Calculated properties

When AlScCaSiO6 in C2 is calculated with r²SCAN, the electronic dielectric constant is 3.17, the ionic dielectric constant is 6.51, the refractive index n is 1.78, the n_max − n_min is 0.021, the sub-bandgap reflectance is 0.079 and the electronic polarizability is 11.7 Å³ per formula unit.

When FeMnB2 in Amm2 is calculated with r²SCAN, the √⟨u²⟩ per Cartesian component for Mn at 0 K is 0.035 angstrom, the √⟨u²⟩ per Cartesian component for Fe at 0 K is 0.036 angstrom and the √⟨u²⟩ per Cartesian component for B at 0 K is 0.054 angstrom.

We ran r²SCAN on magnesium iodate in P21 (at T = 300 K) and found that its phonon frequency at which cumulative κ_lat reaches 50% of the total is 43 1/cm and its phonon frequency at which cumulative κ_lat reaches 90% of the total is 112 1/cm.

We ran r²SCAN with spin–orbit coupling on CuGaO2 in Pna21 (remark: The undoped crystal's own electrons and holes change the coefficient by 10 μV/K or more up to 10²⁰ per cm³ at 600 K and up to 10²¹ at 900 K, and the second set's often at heavier doping and lower temperature too. Those values, of which some even have their sign reversed, hang on the gap, and on giving electrons and holes the same relaxation time. r2SCAN usually makes a gap too narrow. HSE06 gives these bands a gap of 1.53 eV; The holes are so heavy that they may hop rather than move in bands, which the calculation assumes) and found that its undoped a-axis Seebeck coefficient at 300 K is -819 uV/K, its undoped a-axis Seebeck coefficient at 600 K is -423 uV/K, its undoped a-axis Seebeck coefficient at 900 K is -300 uV/K, its S_b (undoped, 300 K) is -820 uV/K, its S_b (undoped, 600 K) is -418 uV/K and its S_b (undoped, 900 K) is -289 uV/K.

We ran r²SCAN on GeSi3 in P-4m2 (remark: without LO-TO splitting) and found that its top zone-centre optical mode is 494 1/cm. As measured, Si0.75Ge0.25 (diamond-type random alloy, Fd-3m) has a highest zone-centre phonon of 502 cm⁻¹ (film, 300 K, Raman scattering).

When RhCoAsO6 in P-31c is calculated with r²SCAN+U, the vibrational free energy at 50 K is 75 meV atom⁻¹, the vibrational free energy at 100 K is 74 meV atom⁻¹, the vibrational free energy at 200 K is 68 meV atom⁻¹, the vibrational free energy at 298 K is 55 meV atom⁻¹, the vibrational free energy at 600 K is -18 meV atom⁻¹ and the vibrational free energy at 1000 K is -170 meV atom⁻¹.

We ran HSE06 with spin–orbit coupling on TeSe5 in C2 and found that its intrinsic carrier concentration at 900 K is 3.1e+16 cm⁻³.

We ran r²SCAN with spin–orbit coupling on electrons in La2TiO5 in Pnma and found that its thermoelectric power (TEP) at 300 K with doping of 1e+18 per cubic centimetre is -663 uV/K, its thermoelectric power (TEP) at 300 K with doping of 1e+19 per cubic centimetre is -465 uV/K, its thermoelectric power (TEP) at 300 K with doping of 1e+20 per cubic centimetre is -268 uV/K and its thermoelectric power (TEP) at 300 K with doping of 1e+21 per cubic centimetre is -83 uV/K.

When ErTlTe2 in R-3m (at T = 300 K) is calculated with r²SCAN+rVV10, the lattice thermal conductivity along the a axis within a single 100 nm grain is 1.1 W/m-K, the lattice thermal conductivity κ_L of an individual 100 nm crystallite along the b axis is 1.1 W/m-K and the κ_L ∥ c (within one 100 nm grain) is 0.79 W/m-K.

When pyrochlore ferric fluoride is calculated with r²SCAN+U, the constant-volume specific heat capacity at 298 K is 0.731 J/(g K).

When In2Te2S in Imm2 (at T = 300 K) is calculated with r²SCAN+rVV10, the median group velocity of heat-carrying phonons along the direction of highest thermal conductivity is 1.3 km s⁻¹ and the median lifetime of phonons carrying heat along the best-conducting direction is 19 ps.

When InPtSc in P-62m is calculated with PBEsol with spin–orbit coupling, the plasma frequency along the a axis is 2.7 eV and the plasma frequency ω_p along c is 4.2 eV.

When p-type transport in Ga2Ba3Sb4 in C2/m is calculated with HSE06 with spin–orbit coupling, the (PF/τ)_max (300 K) is 4.7 ×10¹⁰ W/(m K² s), the (PF/τ)_max (600 K) is 8.9 ×10¹⁰ W/(m K² s) and the (PF/τ)_max (900 K) is 7.6 ×10¹⁰ W/(m K² s).

We ran r²SCAN on GaLaOSe2 in Pca21 and found that its constant-volume specific heat capacity at 298 K is 0.299 J/(g K).

We ran r²SCAN on ZrMnSr2S5 in Cmc21 (at T = 300 K) and found that its third-order force as a percentage of the second-order force for classical thermal displacements is 19, its percentage contribution of four-phonon processes to the scattering of heat-carrying phonons is 10 and its Wigner coherence term as a percentage of total κ_L is 15.

When ZrInAgS4 in Imma is calculated with r²SCAN, the frequency of the strongest IR mode is 178 1/cm, the integrated molar absorption coefficient of the strongest IR band is 714 km/mol, the sum of IR intensities is 4081 km/mol and the highest infrared-active longitudinal optical mode frequency is 349 1/cm.